DFT results

As1 Ti1 (space group Fm-3m, cubic), -4.5% (001) biaxial strain by WC -> atomic volume 15.5 A^3/atom
NiAs-type MoN (space group P6_3/mmc, hexagonal), uniaxial strain ε = +1.5% along [1-100] by MACE-MPA-0 (machine-learned potential) -> atomic volume 10.0 A^3/atom [observed: unstrained MoN (P63mc): volume 10.01 Å³/atom (diffraction)]
Al1 As2 Br2 V1 (space group I-4m2, tetragonal) by DFT (PBEsol) (remark: doubtful) -> atomic volume 22.0 A^3/atom
Nb1 S2 Se2 Ta1 (space group P3m1, trigonal), +1.5% (0001) biaxial strain by PBE+D3(BJ) -> atomic volume 20.5 A^3/atom
Ga2NP (space group Pm) by SevenNet-0 (machine-learned potential) -> atomic volume 16.7 A^3/atom
In2AlP3 (space group P-3m1), P-3m1 order with 17% unlike pairs by DFT (PBE) -> atomic volume 19.6 A^3/atom
Fe2CoNi (space group Cm), at 2.5 GPa by EAM (force field) -> atomic volume 11.1 A^3/atom
SrTiO3 (space group Pm-3m), at 20 GPa by rSCAN -> atomic volume 11.0 A^3/atom [observed: SrTiO3 (Pm-3m) at ambient pressure: volume 11.91 Å³/atom (diffraction)]
Pd2 Pt1 Si4 Ti1 (space group Pm, monoclinic) by DFT (PBE) -> atomic volume 15.2 A^3/atom
Hf1 O6 Pb1 Sr2 (space group Fm-3m, cubic) by r²SCAN+rVV10 -> atomic volume 14.4 A^3/atom
AlB3N4 (space group Amm2), at 2 GPa by rVV10 -> atomic volume 9.8 A^3/atom
Cu2 In1 O4 Sc1 (space group P-3m1, trigonal), +1.5% (0001) biaxial strain by MACE-MPA-0 (machine-learned potential) -> atomic volume 14.0 A^3/atom
YTaO4 (space group P-4m2) by PET-OMat-S (machine-learned potential) -> atomic volume 11.7 A^3/atom [observed: YTaO4 (P2/c): volume 12.25 Å³/atom (diffraction)]
Ca1 O6 Sr1 Ti2 (space group Pmm2, orthorhombic) by MACE-MPA-0 (machine-learned potential) -> atomic volume 12.2 A^3/atom
InBPAs (space group Pm) by DFT (PBEsol) -> atomic volume 18.8 A^3/atom
O4 Si1 Zr1 (space group Cmmm, orthorhombic) by SevenNet-0 (machine-learned potential) -> atomic volume 10.5 A^3/atom [observed: O4 Si1 Zr1 (I41/amd): volume 10.97 Å³/atom (diffraction)]
Ge2 S1 Te1 (space group R3m, rhombohedral), +0.5% (10-10) biaxial strain by MACE-MPA-0 (machine-learned potential) -> atomic volume 24.8 A^3/atom
bct Si (space group I4/mmm) by Tersoff (force field) -> atomic volume 21.3 A^3/atom [observed: Si (Fd-3m): volume 20.02 Å³/atom (diffraction)]
famatinite Ga3AlAs4 by rev-vdW-DF2 -> atomic volume 23.7 A^3/atom
Ca2 F1 P1 (space group R-3m, rhombohedral) by PET-MAD-S 1.6 (machine-learned potential) -> atomic volume 20.7 A^3/atom
As1 Cd1 Ge1 N1 (space group P3m1, trigonal), P = 3 GPa by DFT (r2SCAN) -> atomic volume 18.8 A^3/atom
Hg4SeTe3 (space group R3m), +0.5% uniaxial strain along [0001] by DFT (PBE) -> atomic volume 35.5 A^3/atom
Co1 Si1 (space group P6_3/mmc, hexagonal), starting from the wurtzite structure by MACE-MPA-0 (machine-learned potential) -> atomic volume 14.9 A^3/atom
Au3 Cu4 Pd1 Sn4 (space group Amm2, orthorhombic), uniaxial strain ε = -0.75% along [100] by DFT (PBEsol) -> atomic volume 17.3 A^3/atom